Computed values

tetragonal Na (I4/mmm) was studied in WC, where its elastic stiffness c13 equals 7.70 GPa, its elastic stiffness c33 equals 12.65 GPa, its elastic stiffness c44 equals 6.69 GPa and its νH equals 0.308. Experiment gives Na (bcc, Im-3m) a Poisson's ratio of 0.32 (polycrystal, derived from measured elastic moduli).

Within PBEsol, a sheet of ZrSn2PtSe8 (+0.75% biaxial strain in its plane) is found to have a strain energy of 0.843 meV atom⁻¹ and an avg. in-plane σ2D (tension > 0) of 0.532 N/m.

Within rigid-ion Morse (force field), orthorhombic MgO4SiZn (Imma) is found to have a G_VRH of 102.8 GPa and a Hill-averaged Young's modulus of 261.1 GPa.

Within PBE, NiAs-type PtSn is found to have a cell volume per atom of 21 Å3/atom. Experiment gives it a volume of 19.91 Å³/atom (diffraction).

hexagonal CaCuP (P63/mmc) ((0001) plane strained biaxially by +1%, remaining dimensions unchanged) was studied in PBEsol (remark: doubtful), where its average in-plane stress (tensile positive) equals 2.435 GPa.

orthorhombic N2OSi2 (Cmc21) (P = 20 GPa) was studied in revPBE+D3, where its directionally averaged hole effective mass (harmonic mean) equals 1.305 m₀.

Within HSE06@PBE, monoclinic BrPbS2Sb (C2/m) is found to have a computed bandgap of 1.9 eV.

rhombohedral F6PbSi (R-3) ((10-10) plane strained biaxially by +1%, remaining dimensions unchanged) was studied in PBEsol (remark: doubtful), where its directionally averaged hole effective mass (harmonic mean) equals 4.342 m₀.

trigonal C2MoTa2V (P3m1) was studied in r2SCAN, where its mean density of states in a window of roughly ±0.2 eV centred on EF equals 0.417 states/eV per atom.

Within PBEsol, cubic Li2O (Pn-3m) is found to have a cell volume per atom of 12 Å3/atom. Measurements on Li2O (Fm-3m) find a volume of 8.26 Å³/atom (diffraction).

Within PBEsol, orthorhombic ordered Si0.5Ge0.25Sn0.25 (Pmm2) (remark: without LO-TO splitting) is found to have a maximum zone-center phonon frequency (no LO-TO splitting) of 446 cm⁻¹.

rhombohedral ordered Cd0.5Zn0.5SiO3 (R3) ((0001) in-plane biaxial strain of +1.5%) was studied in PBEsol, where its cell volume per atom equals 10 Å3/atom.